First-principles data

## calcium pyrotantalate in No. 12, at T = 300 K
r2SCAN meta-GGA results
median phonon MFP for thermal transport: 44 nm
median velocity of the phonons responsible for heat conduction: 2.7 km/s
median phonon lifetime (heat-carrying modes): 15 ps

## rutile-type manganese(II) fluoride, at T = 300 K
r2SCAN+U results
frequency at 50% cumulative lattice thermal conductivity: 84 cm-1
frequency at 90% cumulative lattice thermal conductivity: 201 cm-1

## C2PrRh in No. 38, negative charge carriers (e⁻)
r2SCAN + spin-orbit coupling results
remark: The undoped crystal's own electrons and holes change the coefficient by 10 μV/K or more up to 10²¹ per cm³ at 300 K, up to 10²¹ at 600 K and up to 10²¹ at 900 K, and the second set's often at heavier doping and lower temperature too. Those values hang on the overlap, and on giving electrons and holes the same relaxation time. r2SCAN can close a real gap
Seebeck coefficient α for a doping density of 1e+18/cm³ at 300 K: -7 μV/K
Seebeck coefficient α for a doping density of 1e+19/cm³ at 300 K: -7 μV/K
Seebeck coefficient α for a doping density of 1e+20/cm³ at 300 K: -7 μV/K
Seebeck coefficient α for a doping density of 1e+21/cm³ at 300 K: -8 μV/K

## hexagonal BaBr2 in P-62m, electrons
HSE06 + spin-orbit coupling results
maximum PF/τ at 300 K: 3.0 ×10¹⁰ W/(m K² s)
maximum PF/τ at 600 K: 8.5 ×10¹⁰ W/(m K² s)
maximum PF/τ at 900 K: 15 ×10¹⁰ W/(m K² s)

## TaS3 in P21/m, at 300 K
r2SCAN+rVV10 results
percentage ratio of third-order to harmonic forces under classical thermal sampling: 13
percentage of the inverse lifetime of heat-carrying phonons due to four-phonon collisions: 12
tunnelling contribution as a percentage of thermal conductivity: 3

## CdMgTe2 in No. 160
r2SCAN+rVV10 results
avg. on-site spring constant k of Mg: 79 N/m
avg. on-site spring constant k of Cd: 77 N/m
avg. on-site spring constant k of Te: 100 N/m

## SrLa2Ta2N6 in I4/mmm, at 300 K
r2SCAN meta-GGA results
ω at 50% κ_ph accumulation (100 nm grains): 96 cm-1
ω at 90% κ_ph accumulation (100 nm grains): 407 cm-1

## CaGa3Zn in No. 119
r2SCAN meta-GGA results
plasma frequency: 5.2 eV
root-mean-square Fermi velocity: 0.99 ×10⁶ m/s
Allen–Dynes logarithmically averaged phonon energy: 13 meV
α²F(ω)/ω-weighted RMS phonon energy: 17 meV
electron-phonon coupling constant λ times mean square phonon energy: 90 meV²
phonon energy at which the cumulative electron-phonon coupling λ(ω) reaches half its total: 15 meV

## FO3SeY in No. 14, p-type conduction
r2SCAN + spin-orbit coupling results
maximum PF/τ at 300 K: 15 ×10¹⁰ W/(m K² s)
maximum PF/τ at 600 K: 19 ×10¹⁰ W/(m K² s)
maximum PF/τ at 900 K: 19 ×10¹⁰ W/(m K² s)

## BaMg2S3 in No. 71, at T = 300 K
r2SCAN meta-GGA results
lattice thermal conductivity κ_L in the a direction: 3.2 W/m-K
κ_lat (b axis): 4.2 W/m-K
lattice thermal conductivity along [001]: 2.7 W/m-K

## Ca6N2Te3 in No. 167
r2SCAN+rVV10 results
avg. on-site spring constant k of Ca: 95 N/m
avg. on-site spring constant k of N: 127 N/m
avg. on-site spring constant k of Te: 73 N/m

## orthorhombic antimony selenide
r2SCAN+rVV10 results
remark: without LO-TO splitting
maximum zone-center phonon frequency (no LO-TO splitting): 230 cm-1
lab value: highest zone-centre phonon 213.3 cm⁻¹ (orthorhombic Pbnm, single crystal, Raman spectroscopy)